Computed values

formula & space group & case & functional & remark & result & measured \\
\hline
GaAl2P3 & I-4m2 & +2.4% uniaxial strain along [001], other dimensions held & HSE06 & - & calculated band gap 2.3 eV & - \\
Mg$_{4}$CdZnO$_{6}$ & C2/m & - & HSE06 & - & calculated band gap 4.2 eV & - \\
MgHg$_{4}$SeTe$_{4}$ & Imm2 & under an applied pressure of 2 GPa & PET-OMAD-S (machine-learned potential) & - & cell volume per atom 32 A^3/atom & - \\
BaCu2Al & R-3m & +2.25% uniaxial strain along [0001] & PET-MAD-S 1.6 (machine-learned potential) & - & energy relative to the unstrained structure 2.443 meV atom⁻¹; uniaxial normal stress (compression negative) 1.583 GPa & - \\
MnP-type PtGe & Pnma & - & AM05 & doubtful: it includes the strain energy of another functional's geometry & heat of formation -0.5 eV/atom & formation enthalpy -90.79 kJ/mol (direct synthesis calorimetry) \\
AgCuGa$_{2}$Te$_{3}$S & Cm & under biaxial strain of +1.5% in the (001) plane & r²SCAN & without LO-TO splitting & maximum zone-center phonon frequency (no LO-TO splitting) 294 1/cm & - \\
LiLuC$_{2}$O$_{6}$ & R-3 & - & r²SCAN & - & heat of formation -2.3 eV/atom & - \\
YPd$_{2}$Al & P6$_{3}$/mmc & under an applied pressure of 12 GPa & r²SCAN & - & lowest optical phonon frequency at Γ (imaginary shown as negative) 86.53 1/cm & - \\
VHfNbC3 & P-3m1 & - & PBEsol & - & lowest optical phonon frequency at Γ (imaginary shown as negative) 87.10 1/cm & - \\
CsFeF$_{6}$ & R-3m & - & B3LYP & - & calculated band gap 4.1 eV & - \\
Pd$_{2}$NiGa & P4/mmm & - & PBEsol & - & stiffness matrix element C12 153.9 GPa; stiffness matrix element C13 172.3 GPa; stiffness matrix element C33 210.1 GPa; stiffness matrix element C44 96.84 GPa; largest on-site spin moment 0.413 μ_B; Hill-averaged Poisson ratio 0.355 & - \\
Mg3BN3 & P4/mmm & - & PBEsol & - & heat of formation -0.9 eV/atom & - \\
Cs$_{2}$NaInH$_{6}$ & Fm-3m & - & PBEsol & without LO-TO splitting & maximum zone-center phonon frequency (no LO-TO splitting) 1327 1/cm & - \\
NbAgCo$_{3}$Ni & R3m & under biaxial strain of +1.5% in the (0001) plane & WC & - & magnetic moment 0.5 μ_B/atom & - \\
Ag2ZnSiTe4 & I-42m & - & MN15-L & - & calculated band gap 0.7 eV & - \\
V2CPb & P63/mmc & - & LDA & doubtful: it includes the strain energy of another functional's geometry & heat of formation -0.3 eV/atom & - \\
Nb$_{5}$WC$_{3}$ & P3m1 & - & MACE-MPA-0 (machine-learned potential) & - & lowest optical phonon frequency at Γ (imaginary shown as negative) 46.89 1/cm & - \\
HfTiZnIn & P4mm & -1.2% biaxial strain in the (001) plane & LDA & - & calculated band gap 0.0 eV & - \\
Mo$_{2}$GeSn & R-3m & - & rev-vdW-DF2 & - & calculated band gap 0.0 eV & - \\
Mg$_{3}$MoP$_{4}$ & Pmn2$_{1}$ & +1% [100] uniaxial strain & PET-OMAD-S (machine-learned potential) & - & cell volume per atom 23 A^3/atom & - \\
CrPdFe4 & F-43m & - & HSEsol & - & magnetic moment 2.7 μ_B/atom & - \\
Ti$_{6}$ZnSn$_{2}$ & P-62m & - & r²SCAN & - & N(E) within ~0.2 eV of E$_{F}$ 0.917 states/eV per atom & - \\
CoNiCuSn$_{2}$ & P3m1 & under biaxial strain of -1% in the (11-20) plane & r²SCAN & - & out-of-plane strain normal to (11-20) 0.831 % & - \\
Mg$_{2}$Hg$_{4}$Se$_{3}$S$_{3}$ & P1 & - & PBEsol & doubtful: it relaxed to a cell whose proportions differ from the given one's by over 8% & bulk modulus K 54 GPa & - \\